## tetragonal Zr4TiIn3 (I4/mmm, No. 139)
DFT-r2SCAN results
atomic volume: 21.6 Å³/atom

## monoclinic Ca2ZnWO6 (C2/m, No. 12)
DFT-r2SCAN results
atomic volume: 11.7 Å³/atom

## monoclinic Na2Al2SnS6 (C2/m, No. 12)
DFT-r2SCAN results
atomic volume: 20.4 Å³/atom

## monoclinic Hg2MnF8 (C2/m, No. 12)
r²SCAN+U results
atomic volume: 13.4 Å³/atom

## cubic Rb2HgCdF6 (Fm-3m, No. 225)
DFT-r2SCAN results
atomic volume: 18.0 Å³/atom

## BaGd2Mn2O7 (P42/mnm)
r²SCAN+U results
atomic volume: 12.9 Å³/atom
lab value: volume 13.17 Å³/atom (diffraction)

## BaSrAuGe3 (Fmmm)
DFT-r2SCAN results
atomic volume: 26.5 Å³/atom

## NbNiAl (I4mm)
DFT-r2SCAN results
atomic volume: 14.0 Å³/atom

## triclinic C13H16BF2NO3 (P1, No. 1)
r²SCAN+rVV10 results
atomic volume: 9.2 Å³/atom

## rhombohedral Mg4PtSi2 (R-3m, No. 166)
DFT-r2SCAN results
atomic volume: 20.1 Å³/atom

## rhombohedral Mg2Cr3VS8 (R-3m, No. 166)
DFT-r2SCAN results
atomic volume: 19.0 Å³/atom

## monoclinic Ni8Ga2Sb (C2/m, No. 12)
DFT-r2SCAN results
atomic volume: 11.8 Å³/atom